Calculations on NaMgVF6 (space group P-31c) with r²SCAN yield a net magnetic moment μ of 0.22 μB/atom.
With r²SCAN, we obtain for SrNiMnAs2 (space group I-4m2) a net magnetic moment μ of 0.61 μB/atom.
Calculations on La3VO7 (space group Cmcm) with r²SCAN yield a net magnetic moment μ of 0.00 μB/atom.
Calculations on CdI2-type FeBr2 (space group P-3m1) (uniaxial strain ε = +2% along [11-20]) with rev-vdW-DF2 yield a net magnetic moment μ of 1.33 μB/atom. Experimentally, unstrained FeBr2 (P-3m1) has a saturation moment per atom of 1.416 μB (in a saturating field, 4.2 K, magnetization above the metamagnetic transition at 3.15 T).
Calculations on Sr2RuNbO6 (space group P4/mmm) with HSE yield a net magnetic moment μ of 0.11 μB/atom.
Calculations on FeCo2Ni (space group P4/mmm) with GGA-PBEsol yield a net magnetic moment μ of 1.57 μB/atom.
Calculations on L12 Fe3Ni (at 3 GPa) with GGA-PBE yield a net magnetic moment μ of 2.09 μB/atom.
With DFT-LDA, we obtain for L12 FeNi3 (space group Pm-3m) a net magnetic moment μ of 1.16 μB/atom. Experiment gives FeNi3 (Pm-3m) a saturation moment per atom of 1.22 μB (single crystal, 300 K, atomically ordered, volume magnetization).